DFT results

crystal & space group & theory & result & measured \\
\hline
lacunar spinel GaMo4S8 & No. 216 & r2SCAN & V/N 18.1 Å³ per atom & volume = 17.77 Å³/atom (diffraction) \\
CsCl-type HfRu & - & vdW-DF-cx & net magnetic moment μ 0.00 μB per atom & - \\